First-principles data

According to HSE06, GeP4Pb2Si (I-4, No. 82) (remark: doubtful: it includes the strain energy of another functional's geometry) has a formation energy of 0.05 eV per atom.
At the PBEsol level, GaNaTe2 (P-4m2, No. 115) shows an onset of strong absorption (10 per μm) of 2.250 eV, a reflectance at 589 nm of 28.27 %, a refractive index at 589 nm of 3.243, an extinction coefficient at 589 nm of 0.287, a refractive index at 193 nm of 1.413 and an extinction coefficient at 193 nm of 2.169.
At the r2SCAN level, Ni2Pd2Pt3 (I4mm, No. 107) (remark: doubtful: it includes the strain energy of another functional's geometry) shows a formation energy of -0.02 eV per atom.
According to LDA, Au8MgZn2 (C2/m, No. 12) has a density of states within about 0.4 eV of the Fermi level of 0.250 states/eV per atom.
At the r2SCAN level, alpha-AuTi (-1.5% biaxial strain in the (110) plane) shows a density of states within about 0.2 eV of the Fermi level of 0.489 states/eV per atom, a mean Fermi velocity of 4.236 10⁵ m/s, an energy relative to the unstrained cell of 8.359 meV/atom and a mean in-plane stress, positive in tension of -5.211 GPa.
According to MACE-MPA-0+D3(BJ) (machine-learned potential), Cs3O4Re (I-42m, No. 121) (remark: doubtful: it relaxed to a cell whose proportions differ from the given one's by over 8%) has a bulk modulus of 30 GPa.
According to r2SCAN, Ba2Zn7Sn (P-4m2) has a volume of 22.7 Å³ per atom.
According to PET-OMat-S (machine-learned potential), AlCo2GaMn2Ti2 (P-4m2, No. 115) has a lowest optical phonon at the zone centre (negative if imaginary) of 150.2 cm⁻¹.
According to PBEsol, CrFeNi6 (P4/mmm, No. 123) has a volume of 10.6 Å³ per atom.
At the HSE06 level, In2MgSrZn2 (P-3m1, No. 164) shows a theoretical band gap of 0.00 eV.
At the PBEsol level, Al4Cu5Ta (P4/mmm, No. 123) shows a volume of 13.2 Å³ per atom.
At the r²SCAN+SOC level, Au8In2PbSb4Sn (Cmmm, No. 65) shows a formation energy of -0.08 eV per atom.
According to PBEsol, zeta-MnZn13 has a density of 7.694 g/cm³, a mean distance to the nearest neighbour of 2.528 Å, a lattice constant a of 10.51 Å, a lattice constant b of 7.520 Å, a lattice constant c of 5.034 Å and a β of the conventional cell of 101.0 °. As measured, MnZn13 (C2/m) has a = 13.483, b = 7.663, c = 5.134 Å (on the paper's own axes).
At the vdW-DF-cx level, Mo3Ta4 (P6/mmm, No. 191) shows a density of states within about 0.2 eV of the Fermi level of 0.936 states/eV per atom.
At the LDA level, C17H22B10 (P-1, No. 2) (at 1.5 GPa) shows a mean electron effective mass of 3.47 electron masses.
At the r2SCAN level, Cd2Pb3S5 (I4/mmm, No. 139) (-1.5% biaxial strain in the (100) plane) shows a volume of 23.9 Å³ per atom.
At the HSE12 level, Hg2PoTe (P4/mmm, No. 123) (+2% uniaxial strain along [110]) (remark: without LO-TO splitting) shows a highest zone-center phonon frequency of 105 cm⁻¹.
At the LDA level, fluorite-type platinum dialuminide (Fm-3m, No. 225) (+1% uniaxial strain along [111]) shows a volume of 17.0 Å³ per atom. In experiments on unstrained PtAl2 (Fm-3m), the volume is 17.20 Å³/atom (diffraction).
At the PET-MAD-S 1.6 (machine-learned potential) level, CdSeTeZn (P4/nmm, No. 129) shows a volume of 23.3 Å³ per atom.
According to HSE06@PBE, BaO6PbSn2 (Pmm2, No. 25) (-4.5% biaxial strain in the (010) plane, other dimensions held) has a theoretical smallest direct gap of 4.708 eV.
According to r2SCAN, LuNi5 (P6/mmm, No. 191) (+3% uniaxial strain along [0001], other dimensions held) has a density of states within about 0.2 eV of the Fermi level of 0.760 states/eV per atom, a spin polarisation near the Fermi level of -54.75 % and a largest spin moment on one atom of 0.478 μB.
According to PBEsol, B2 RuTi (Pm-3m, No. 221) (+1.5% uniaxial strain along [111]) has a volume of 14.2 Å³ per atom. As measured, unstrained RuTi (Pm-3m) has a volume of 14.42 Å³/atom (diffraction).
According to HSE06, Br6MgSbTl (P312, No. 149) (at 2 GPa) has a lattice constant a of 7.026 Å, a lattice constant c of 6.788 Å, a density of 4.749 g/cm³, a mean distance to the nearest neighbour of 2.726 Å, a shortest distance from Sb to its first shell of neighbours of 2.781 Å and a longest distance from Sb to its first shell of neighbours of 2.781 Å.
According to PBEsol, As2GePb (Fdd2, No. 43) has a formation energy of 0.05 eV per atom.